{"compound": "Sr2SiO4", "space_group": "I4/mmm, No. 139", "method": "DFT-PBEsol", "effective mass of electrons [mₑ]": 0.52}
{"compound": "H3CdSBr3", "space_group": "P1, No. 1", "method": "HSE06+D3(BJ)", "calculated minimum direct band gap [eV]": 3.618}
{"compound": "HfPt2Se4Te2", "space_group": "Cm", "system": "+1% biaxial strain in the (001) plane", "method": "SCAN+rVV10", "remark": "doubtful: the gap is so narrow that the bands may be crossed or inverted", "calculated minimum direct band gap [eV]": 0.533}
{"compound": "ordered Ge0.5Si0.5O2", "space_group": "Cmmm, No. 65", "method": "SCAN", "calculated minimum direct band gap [eV]": 3.793}
{"compound": "Ru3Te2", "space_group": "R32, No. 155", "method": "mBEEF", "formation enthalpy [eV atom⁻¹]": 0.3}
{"compound": "Mg2Hg4SSe5", "space_group": "P3m1", "system": "-3% biaxial strain in the (0001) plane, other dimensions held", "method": "ωB97X", "calculated minimum direct band gap [eV]": 4.634}
{"compound": "MnB2", "space_group": "P6/mmm", "system": "on the lattice of NbB2", "method": "PBEsol+DMFT", "maximum long-time d-shell magnetic moment in the paramagnetic phase [μ_B]": 2.880, "largest equal-time local magnetic moment of any d shell [μ_B]": 3.242}
{"compound": "Mn2Ga2Se5", "space_group": "P-3m1", "method": "DFT (LDA)", "remark": "not the ground state", "calculated band gap [eV]": 0.0}
{"compound": "La3RhPd2Ga3", "space_group": "P-62m, No. 189", "method": "PET-OMAD-S (machine-learned potential)", "remark": "without LO-TO splitting", "highest optical phonon frequency at Γ [cm^-1]": 185}
{"compound": "SrMnNiGe2", "space_group": "C2, No. 5", "method": "DFT-PBEsol", "density of states within about 0.4 eV of the Fermi energy [states/eV per atom]": 0.659, "spin polarisation near the Fermi level [%]": -11.40, "highest spin magnetic moment among all atomic sites [μ_B]": 2.224}
{"compound": "CuMnO2", "space_group": "P-1", "system": "+0.5% uniaxial strain along [100]", "method": "DFT-r2SCAN", "mean atomic volume [Å³ per atom]": 11, "experiment": "unstrained CuMnO2 (C2/m): volume 11.38 Å³/atom (diffraction)"}
{"compound": "InRhCo2C", "space_group": "P4/mmm, No. 123", "system": "in the MgRhCo2C lattice", "method": "DFT (LDA)", "density of states within about 0.2 eV of the Fermi energy [states/eV per atom]": 0.454, "highest spin magnetic moment among all atomic sites [μ_B]": 0.000}